Computed values

With PBEsol, we obtain for the (100) facet of MnSTe (Pca2₁) (film thickness 5.9 Å) a surface energy per unit area of 0.50 J m⁻².
With RPBE, we obtain for the (11-20) surface of HfZr3 (P-6m2) (4.8 Å film) (remark: doubtful: it includes the strain energy of another functional's geometry) a surface energy per unit area of 1.51 J m⁻².
With PBEsol, we obtain for ordered W₀.₆Mo₀.₄N (Cm) a DOS within ~0.4 eV of E_F of 0.517 states/eV per atom.
With PBE+U, we obtain for TiZrO4 (I-4m2) a volume per atom of 13.3 Å^3/atom.
Measurements on FeAs2 (Pnnm) find a band gap of 0.22 eV. With HSE06, we obtain for löllingite (FeAs₂) a calculated band gap of 1.24 eV.
With rev-vdW-DF2, we obtain for a sheet of SnGeSe2 (P21/m) (2 layers) a VBM depth below vacuum of 4.89 eV.
With MACE-MPA-0 (machine-learned potential), we obtain for RuNiSi₂ (P2₁) a bulk elastic modulus of 199 GPa.
Experiment gives WS2 (single layer, P63/mmc) a hole mass of 0.4 m_e (monolayer, film, 110 K, ARPES). Calculations on 3R-WS₂ with GLLB-SC yield a harmonic mean of the directional hole effective masses of 0.694 m_e.
Calculations on the (001) facet of HfCuGe (I4/mmm) (film thickness 20.0 Å) with PBEsol yield a surface energy per unit area of 1.95 J m⁻².
Calculations on the (101) facet of Zr₂Si (I4/mcm) (film thickness 4.1 Å) with PBE yield a DOS within ~0.2 eV of E_F of 1.044 states/eV per atom.
Calculations on HfTa₃C₄ (R3̄m) (+3% biaxial strain in the (111) plane) with PBE yield a unit cell dimension a of 6.574 Å and a c of 7.664 Å.
Calculations on the (100) facet of rammelsbergite (NiAs₂) (film thickness 9.3 Å) with PBEsol (remark: doubtful) yield a DOS within ~0.2 eV of E_F of 0.300 states/eV per atom.
With PET-OMAD-S (machine-learned potential), we obtain for the point defect Al_Si (next to 6 Li, 1 Si and 3 Zn) in Li₂ZnSi₃ (Cm) (substituted fraction x = 1/12) an energy of substitution of 0.72 eV.
Calculations on Mg2Ir5CoB2 (P4/mbm) with PBEsol yield a volume per atom of 12.6 Å^3/atom.
With PET-OMat-S (machine-learned potential), we obtain for CaGa₂C₂ (P2/m) a polycrystalline shear modulus in the Voigt-Reuss-Hill approximation of 58.38 GPa, a Young's modulus E in the Hill approximation of 144.9 GPa, a ν_H of 0.241, a polycrystalline P-wave velocity of 6.143 km/s, a speed of sound (shear waves, polycrystal) of 3.589 km/s and an elastic Debye temperature θ_D of 481.4 K.
With PBE, we obtain for the (110) facet of B1 KF (film thickness 16.9 Å) (remark: doubtful: it includes the strain energy of another functional's geometry) a surface energy per unit area of 0.39 J m⁻².